Within MACE-MPA-0 (machine-learned potential), SnPb3Se4 [Pm-3m, No. 221] is found to have a formation energy of -0.54 eV per atom.
Within SevenNet-l3i5 (machine-learned potential), TlAlSSe [R3m, No. 160] is found to have a formation energy of -0.75 eV per atom.
Within rev-vdW-DF2, GaB3N2As2 [Pmm2, No. 25] is found to have a formation energy of 0.13 eV per atom.
Within rSCAN, h-tungsten trioxide [P6/mmm, No. 191] (remark: doubtful: it includes the strain energy of another functional's geometry) is found to have a formation energy of -2.29 eV per atom. As measured, WO3 (P21/c) has a formation enthalpy of -842.9 kJ/mol.
thorium disilicide [I4/mmm, No. 139] was studied in r²SCAN, where its formation energy equals -0.24 eV per atom. In the lab, ThSi2 (phase not stated) shows a formation enthalpy of -42 kcal/mol (298 K).
V4CoAs [P4/mcc] was studied in PBE, where its formation energy equals -0.17 eV per atom.
Sb6S2Se3Te4 [Cm, No. 8] was studied in PBE+D3, where its formation energy equals -0.19 eV per atom.
Sc2BC2 [I4/mmm, No. 139] was studied in PBE, where its formation energy equals -0.62 eV per atom.
Within PET-OMat-S (machine-learned potential), NaCl-type indium monoselenide (remark: doubtful: it includes the strain energy of another functional's geometry) is found to have a formation energy of -0.43 eV per atom. In experiments on InSe (R3m), the formation enthalpy is -118 kJ/mol (at 298 K).
rock-salt tin monophosphide was studied in vdW-DF-C09, where its formation energy equals -0.09 eV per atom.
Within PET-MAD-S 1.6 (machine-learned potential), Zr6AlSiC4 [P-6m2, No. 187] is found to have a formation energy of -0.92 eV per atom.
A 2D form of TaWMoS6 was studied in vdW-DF-C09, where its formation energy equals -1.10 eV per atom.
manganese aluminum boride MAB phase was studied in AM05 (remark: doubtful: it includes the strain energy of another functional's geometry), where its formation energy equals -0.55 eV per atom.
FeSiAs [F-43m, No. 216] was studied in MACE-MPA-0 (machine-learned potential), where its formation energy equals -0.09 eV per atom.
Within SevenNet-l3i5 (machine-learned potential), CoAg3Cu2Sn6 [P-3m1, No. 164] is found to have a formation energy of 0.03 eV per atom.
kesterite CZTS was studied in LDA, where its formation energy equals -0.60 eV per atom. Measurements on Cu2ZnSnS4 (I-4) find a formation enthalpy of -467.6 kJ/mol.
Within r²SCAN, TiSn3S2Se6 [P3m1] (remark: doubtful: it includes the strain energy of another functional's geometry) is found to have a formation energy of -0.64 eV per atom.
HfPtSi [F-43m] was studied in PBEsol, where its formation energy equals -1.05 eV per atom.
Within PBE, PdNiSn8 [C222, No. 21] is found to have a formation energy of -0.11 eV per atom.
WReS3Te [P3m1, No. 156] was studied in rev-vdW-DF2, where its formation energy equals -0.52 eV per atom.
Within PBEsol, Ru2PtNiAl4 [P4/mmm] is found to have a formation energy of -0.80 eV per atom.
Co3CuBi8 [R-3, No. 148] was studied in PBE, where its formation energy equals 0.18 eV per atom.
AuGaS3 [Cc, No. 9] was studied in PBEsol, where its formation energy equals -0.23 eV per atom.
Al4TaC4 [P-3m1, No. 164] was studied in LAK (remark: doubtful: it includes the strain energy of another functional's geometry), where its formation energy equals -0.29 eV per atom.
Within PET-MAD-S 1.6 (machine-learned potential), ordered Hf0.5Ti0.5N [P-6m2, No. 187] is found to have a formation energy of -1.89 eV per atom.
Within PBE+U, NaGdCl4 [P-1, No. 2] is found to have a formation energy of -2.55 eV per atom.
Within PET-MAD-S 1.6 (machine-learned potential), SnPbSi [Pm, No. 6] is found to have a formation energy of 0.24 eV per atom.
A 2D form of MoZrS4 was studied in PBEsol, where its formation energy equals -1.02 eV per atom.
SnSi2 [I4/mmm, No. 139] was studied in r²SCAN (remark: doubtful: it includes the strain energy of another functional's geometry), where its formation energy equals 0.58 eV per atom.
MnCoS [F-43m] was studied in PBE, where its formation energy equals -0.03 eV per atom.
calcium sulfate [Pmn2_1, No. 31] was studied in PBE (remark: doubtful: it includes the strain energy of another functional's geometry), where its formation energy equals -2.14 eV per atom. When CaSO4 (Cmcm) is measured, the formation enthalpy is -1432.7 kJ/mol (298 K).
In6SbAs5 [P3m1, No. 156] was studied in PBE, where its formation energy equals -0.21 eV per atom.